Th3N4 (R-3m): calculated and measured properties

Volume. Calculations give 16.86 Å³/atom with r2SCAN+D4, 16.19 Å³/atom with LDA, 17 Å³/atom with r2SCAN, 16.85 Å³/atom with r2SCAN0, 17.81 Å³/atom with BLYP, 17.02 Å³/atom with PET-OMATPES (a learned potential that was trained on r2SCAN), at its own relaxed structure and not DFT's, 16.47 Å³/atom with HSEsol, 16.79 Å³/atom with HSE06, 16.8 Å³/atom with optB86b-vdW, 16.48 Å³/atom with PBEsol, 17.46 Å³/atom with B3LYP, 17.02 Å³/atom with r2SCAN-L, 17.27 Å³/atom with revPBE and 16.82 Å³/atom with PBE0. Measurements give 16.96 Å³/atom (diffraction) and 16.94 Å³/atom (diffraction).